Calculated properties

CsCl-type RuSi (space group Pm-3m); r2SCANh; net magnetization: 0.00 μB/atom
rock-salt HfN (space group Fm-3m); DFT-PBEsol; ΔH_f: -1.88 eV atom⁻¹ [measured: formation enthalpy = -88.2 kcal/mol (B1, 298 K)]
Ca2NBr (space group R-3m); DFT-r2SCAN; mass per unit volume: 3.56 g cm⁻³; ΔE vs. competing phases: -126 meV/atom; E_coh per atom: 4.22 eV atom⁻¹
Zr5Cd4SnB8 (space group R3m); DFT-PBEsol; V/N: 13.9 Å^3/atom
orthorhombic LaScO3 (space group Pnma); DFT-PBEsol; shear modulus μ: 83 GPa; elastic modulus (E): 215 GPa
Mn8Ir9Au5Al4 (space group Amm2); DFT-r2SCAN; V/N: 14.6 Å^3/atom
Bi2CrSiO8 (space group P21/m); DFT-HSE06; calculated bandgap: 3.03 eV
AgHF2 (space group I4/mcm); DFT-HSE06; calculated bandgap: 3.46 eV
PdTi8As4Te8 (space group P3m1); DFT-r2SCAN; calculated bandgap: 0.00 eV
OsInGa2(101) surface (space group P-421m); r2SCAN+rVV10 (remark: may be polar); surface formation energy: 1.72 J m⁻²
As2Te2S (space group R-3m); DFT-HSE06; calculated bandgap: 0.96 eV
Li6MgHf2Zr2N8 (space group R-3m); DFT-HSE06; calculated smallest direct band-gap energy E_g,dir: 3.51 eV; calculated fundamental gap including spin–orbit effects: 2.60 eV
InHf2AsTe2 (space group P-3m1), (0001) surface; r2SCAN+rVV10; surface formation energy: 0.21 J m⁻²
Ag2GeS3 (space group Cc); HSEsol; V/N: 21.2 Å^3/atom [measured: Ag2GeS3 (Cmc21): volume = 22.06 Å³/atom (diffraction)]
BiPaO4 (space group I41/amd); DFT-HSE06; calculated smallest direct band-gap energy E_g,dir: 3.70 eV
ZrCoNi4 (space group F-43m); r2SCAN, from the Fermi surface; mean intraband plasma frequency: 3.43 eV
Y3GeC (space group Pnma); DFT-PBEsol; calculated bandgap: 0.00 eV
SiC (space group Pnma); DFT-HSE06; ΔH_f: -0.23 eV atom⁻¹ [measured: SiC (phase not stated): formation enthalpy = -65.3 kJ/mol (298 K)]
KBa7Bi3Te3 (space group R3); r2SCAN+rVV10; V/N: 41.4 Å^3/atom
CeNi5 (space group P6/mmm); DFT-r2SCAN; compression modulus: 162 GPa
InGeF7 (space group P21); DFT-HSE06; calculated smallest direct band-gap energy E_g,dir: 5.75 eV; calculated fundamental gap including spin–orbit effects: 5.75 eV
Hf5TaC4 (space group C2/m); DFT-r2SCAN; mass per unit volume: 12.90 g cm⁻³; ΔE vs. competing phases: 102 meV/atom; E_coh per atom: 7.84 eV atom⁻¹; N(E_F): 0.50 per eV per atom
IrSiS (space group P21/c); r2SCAN+rVV10; calculated bandgap: 1.31 eV
LiReO4 (space group P-1); DFT-r2SCAN; area-weighted mean surface energy from the Wulff construction: 0.13 J m⁻²; area fraction of the dominant facet family in the Wulff shape: 36 %; flatness of the equilibrium crystal shape: 1.13; elongation of the Wulff shape: 1.71; sphericity Ψ of the equilibrium particle shape: 0.81; formation energy at a particle size of 5 nm: -1.971 eV atom⁻¹